Calculations on InGa2BAs3P (Cm) with PET-OMAD-S (machine-learned potential) yield a cell volume per atom of 21 Å³/atom.
With WC, we obtain for YScZnIn (F-43m) (constrained to the YScAgIn lattice) a DOS within ~0.2 eV of EF of 0.800 states/eV per atom and an average Fermi velocity of 2.866 10⁵ m/s.
Calculations on ScPdCu (I4mm) with optPBE-vdW yield a formation energy per atom of -0.6 eV atom⁻¹.
Calculations on NaSr2LiCl6 (R3) with r2SCAN yield a min. optical phonon freq. at Γ (imag. as negative) of 79.14 1/cm, an average high-frequency dielectric constant of 2.576, a direction-averaged n(0) of 1.605 and a birefringence Δn (ne − no) of -0.008.
With r2SCAN+rVV10, we obtain for orthorhombic CaTiO3 (Pnma) a cell volume per atom of 11 Å³/atom. As measured, it has a volume of 11.17 Å³/atom (diffraction).
Calculations on CaAg2Ge2 (I4/mmm) (uniaxially strained by +1% along [110]) with r2SCAN (remark: without LO-TO splitting) yield a highest optical phonon frequency at Γ of 258 1/cm.
With HSE06, we obtain for Sr2ScAgO4 (P4/mmm) (constrained to the Ba2ScAgO4 lattice) an average nearest-neighbor distance of 2.204 angstrom and a mean bond length between the Sr site and its 8 nearest neighbours of 2.815 angstrom.
With HSE06, we obtain for HgZnSeS (Cc) (remark: without LO-TO splitting) a highest optical phonon frequency at Γ of 298 1/cm.